DFT results

r2SCAN meta-GGA run on AgZn5 (No. 65) finished: electronic density of states near the Fermi level (within about 0.2 eV) = 0.274 states/eV per atom
DFT (PBEsol) run on Fe2B (I4/mcm), -1.2% biaxial strain in the (001) plane finished: electronic density of states near the Fermi level (within about 0.2 eV) = 0.842 states/eV per atom, spin polarization around the Fermi energy = -11.11 %, max. atomic spin moment ms = 1.633 μB, magnetocrystalline anisotropy energy (positive for an easy axis) = 0.062 meV atom⁻¹, K_MCA (> 0 for an easy axis) = 1.169 MJ/m³, orbital magnetic moment μL of the most magnetic species = 0.037 μB [experiment: unstrained Fe2B (tetragonal CuAl2-type, I4/mcm): ordered moment = 1.9 μB (for Fe); unstrained Fe2B (tetragonal, I4/mcm): magnetic anisotropy constant = -0.43 MJ/m³ (293 K)]